{"compound": "Ge4Si3C", "space_group": "Pm", "system": "-1.2% biaxial strain in the (100) plane", "method": "DFT (r2SCAN)", "longest Si–neighbour distance in the first coordination sphere [Å]": 2.458, "out-of-plane strain normal to (100) [%]": 0.514}
{"compound": "tetragonal CaCu2Zn2", "space_group": "I4/mmm", "method": "hybrid DFT (HSE06)", "calculated band-gap energy [eV]": 0.0}
{"compound": "rock-salt SnSe", "space_group": "Fm-3m", "system": "-4.5% uniaxial strain along [111]", "method": "optPBE-vdW", "cell volume per atom [Å³/atom]": 28, "lab value": "unstrained SnSe (Fm-3m): volume = 27.27 Å³/atom (diffraction)"}
{"compound": "In2AlGaP2Sb2", "space_group": "Cm", "method": "TPSSh", "calculated smallest direct gap [eV]": 0.932}